| compound | symmetry | case | theory | remark | result | lab value |
|---|---|---|---|---|---|---|
| 1T-HfS2 | - | -0.8% isotropic strain within the (0001) plane | PBE+D3(BJ) | without LO-TO splitting | ω_max(Γ) 338 cm⁻¹ | unstrained HfS2 (P-3m1): highest zone-centre phonon 338 cm⁻¹ (Raman at room temperature) |
| ZrTi3NbN5 | I4mm | -3% isotropic strain within the (001) plane | PET-OMat-S (machine-learned potential) | - | strain-induced change in total energy 35.16 meV/atom; mean in-plane stress σ_∥ (positive = tensile) -18.60 GPa | - |
| Cd4Zn2S3Se3 | P3m1 | +1.5% biaxial strain in the (0001) plane | PBE | - | strain-induced change in total energy 2.741 meV/atom; mean in-plane stress σ_∥ (positive = tensile) 1.286 GPa | - |
| GaAlSb2 | P3m1 | -4.5% biaxial strain in the (11-20) plane | PBE | - | lowest zone-center optical phonon frequency (negative if imaginary) 30.73 cm⁻¹ | - |
| L12 VIr3 | - | - | SevenNet-l3i5 (machine-learned potential) | - | Hill shear modulus 153.2 GPa; modulus of elasticity (Hill average) 396.3 GPa; C11 451.8 GPa; C12 253.1 GPa; C44 204.9 GPa; Voigt-Reuss-Hill Poisson ratio ν_VRH 0.293 | - |
| Co2Cu3 | R-3m | - | MACE-MPA-0 (machine-learned potential) | - | E_form 0.12 eV atom⁻¹ | - |
| ZrVMnOs | F-43m | - | PBE | - | density of states N(E) averaged over approximately E_F ± 0.4 eV 0.491 states/eV per atom | - |
| YGa2InN4 | Pmm2 | on the lattice of YSc2InN4 | PBE | - | average nearest-neighbor distance ⟨d_NN⟩ 2.250 Å; ⟨d⟩ from the Ga site to its 6 NNs 2.271 Å | - |